formula, space group, case, functional, remark, result, experiment
B6LaNi12, Cmc21, -, MS2, -, lattice constant a 9.519 Å; lattice constant b 7.327 Å; lattice constant c 10.968 Å, "a = 9.598, b = 7.414, c = 11.075 Å (diffraction, on the paper's own axes)"
Ca3Al2Si3O12, Ia-3d, -, r2SCANh, -, elastic constant C33 333 GPa; elastic constant C44 106 GPa; elastic constant C66 106 GPa, "C44 = 105 GPa (295 K, Brillouin scattering)"
CuGeLa3Se7, P63, structure relaxed with r2SCAN+rVV10, DD-r2SCANH with spin-orbit coupling, -, computed least direct gap 2.25 eV, "band gap = 2.0 eV (hexagonal, approximate value)"
HgSO4 (mercuric sulfate), Pmn21, -, r2SCAN, -, cohesive energy 3.60 eV per atom, -
CrB-type yttrium monosilicide, Cmcm, -, LDA, -, volume 20.6 Å³/atom, -
rock-salt zirconium mononitride, Fm-3m, -, "PET-MAD (a learned potential that was trained on r2SCAN), at its own relaxed structure and not DFT's", -, volume 12.2 Å³/atom, volume = 11.99 Å³/atom (diffraction)
Ba4O10Ru3, Cmce, -, SCAN, -, volume 14.7 Å³/atom, -
CdCs2Se8Sn3, P212121, -, rev-vdW-DF2, -, lattice constant a 7.980 Å; lattice constant b 12.633 Å; lattice constant c 18.593 Å, "a = 7.934, b = 12.734, c = 18.539 Å (293 K, diffraction, on the paper's own axes)"
FeSi2 (iron disilicide), Cmce, -, HSE06+D3, -, net moment 0.00 μB/atom, -
K2Te (potassium telluride), Fm-3m, -, optB86b-vdW, -, lattice constant a 8.112 Å, a = 8.168 Å (antifluorite)
BLi2Pd3, P4332, -, r2SCAN0, -, energy of formation -0.54 eV/atom, -
EuGeS4Zn, Fddd, -, PBE0, -, lattice constant a 12.242 Å; lattice constant b 20.715 Å; lattice constant c 20.770 Å, "a = 12.234, b = 20.398, c = 20.682 Å (296 K, diffraction, on the paper's own axes)"
Cs4Ge(P2Se6)2, Pca21, -, PBE0, it relaxed far from the starting structure, computed least direct gap 3.20 eV, -
Ru3Sn7, Im-3m, -, r2SCAN+D3, -, lattice constant a 9.351 Å, a = 9.351 Å (Ir3Sn7 type (D8f))
GaNb4S8, F-43m, -, PBE+D3, -, net moment 0.00 μB/atom, -
alpha-cesium lead trichloride, -, -, LDA, -, computed band gap 1.53 eV, -